DFT results

Formula	Space group	System	Method	Remark	Result	observed
Li2CdSiTe4	I-4	-	GGA-PBE	-	average volume per atom 31.7 Å3/atom	-
YLaTe<sub>6</sub>	Amm2	biaxial ε<sub>∥</sub> = +0.8%, (001) plane	PBE+D3(BJ)	-	average volume per atom 30.2 Å3/atom	-
NbW2SiGe5	No. 8	-	GGA-PBE	doubtful: it includes the strain energy of another functional's geometry	ΔE<sub>f</sub> -0.08 eV per atom	-
NaSb	P2<sub>1</sub>/c	biaxial ε<sub>∥</sub> = -1.6%, (100) plane	GGA-PBEsol	-	average volume per atom 28.5 Å3/atom	unstrained NaSb (P21/c): volume 29.80 Å³/atom (diffraction)
Be<sub>3</sub>Na<sub>2</sub>S<sub>4</sub>	P-6m2	biaxial ε<sub>∥</sub> = +2.4%, (0001) plane	PET-OMat-S (machine-learned potential)	-	average volume per atom 21.3 Å3/atom	-
Ga2SeS	-	sheet	r²SCAN+D3(BJ)	doubtful	conduction band minimum below the vacuum level 3.72 eV	-
rock-salt TiN	Fm-3m	-0.75% biaxial strain in the (001) plane	r²SCAN+rVV10	-	lowest zone-center optical phonon frequency (negative if imaginary) 521.7 cm-1	-
Ag3Co	Imm2	-	revTPSS	doubtful: it includes the strain energy of another functional's geometry	ΔE<sub>f</sub> 0.31 eV per atom	-
ordered Mo<sub>0.5</sub>W<sub>0.5</sub>C	P3m1	-	r²SCAN	-	total DOS at the Fermi energy 0.278 states/eV per atom; mean magnitude of the group velocity on the Fermi surface 3.317 10⁵ m/s	-
α-germanium telluride	-	-	GGA-PBEsol	-	elastic stiffness c33 58.50 GPa; elastic stiffness c44 43.03 GPa	-
boron nitride (BN)	Fmm2	+2.4% (010) biaxial strain, out-of-plane dimension fixed	rev-vdW-DF2	without LO-TO splitting	highest phonon wavenumber at q = 0 (without LO–TO splitting) 1214 cm-1	unstrained BN (hexagonal, AA' stacking, P63/mmc): highest zone-centre phonon 1366 cm⁻¹ (Raman spectroscopy)
defect chalcopyrite cadmium thiogallate	-	-	SCAN	-	conduction-band effective mass 0.23 mₑ	electron mass 0.21 m_e (single crystal, along c, 10 K, analysis of measured exciton spectra)
SnZrSe<sub>4</sub>	-	sheet	PW91	-	DOS within ~0.2 eV of E<sub>F</sub> 0.197 states/eV per atom	-
Al4SnO8	C2/m	+1.5% biaxial strain in the (001) plane, other dimensions held	PBE+D3(BJ)	-	calculated minimum direct energy gap 3.324 eV	-
1T-tantalum disulfide	P-3m1	+0.5% [1-100] uniaxial strain	PBE+D3(BJ)	-	a 3.340 Å; c lattice constant 5.778 Å; mass per unit volume 7.313 g/cm³; nearest-neighbor distance averaged over all atoms 2.466 Å; min. Ta–1NN distance 2.466 Å; maximum first-shell bond length around tantalum 2.469 Å	unstrained TaS2 (1s, P-3m1): density 7.1 g/cm³ (pycnometry); unstrained TaS2 (octahedral coordination, P-3m1): a = 3.36, c = 5.9 Å
hawleyite (cadmium sulfide)	-	-	PW91	-	average volume per atom 26.1 Å3/atom	volume 24.81 Å³/atom (diffraction)
Ba5EuAu20Zn2	Pmm2	-	PBE+U	-	ΔE<sub>f</sub> -0.53 eV per atom	-
Eu2SeTe	R-3m	-0.8% biaxial strain in the (0001) plane	SevenNet-l3i5 (machine-learned potential)	-	average volume per atom 32.1 Å3/atom	-
PbSiN<sub>2</sub>	P3m1	biaxial ε<sub>∥</sub> = +0.5%, (0001) plane	r²SCAN+rVV10	-	average volume per atom 15.3 Å3/atom	-
MgGeO3	C2/m	+1.5% uniaxial strain along [100]	PET-MAD-S 1.6 (machine-learned potential)	-	average volume per atom 10.9 Å3/atom	unstrained MgGeO3 (C2/c): volume 10.88 Å³/atom (293 K, diffraction)
ReMoS4	-	sheet	PW91	-	work function φ 4.54 eV	-
rock-salt zinc oxide	Fm-3m	biaxial ε<sub>∥</sub> = +1%, (111) plane	LDA	-	strain energy per atom 1.902 meV/atom; average of the two in-plane principal stresses (tension taken as positive) 3.302 GPa	-
Zn<sub>3</sub>Mg<sub>3</sub>S<sub>5</sub>Se	P3m1	-	PET-MAD-S 1.6 (machine-learned potential)	-	lowest zone-center optical phonon frequency (negative if imaginary) 41.17 cm-1	-
rhombohedral lanthanum aluminate	R-3c	+2.4% [1-100] uniaxial strain	GGA-PBE	-	calculated minimum direct energy gap 3.632 eV	unstrained LaAlO3 (R-3c): band gap 5.6 eV (single crystal, optical measurement)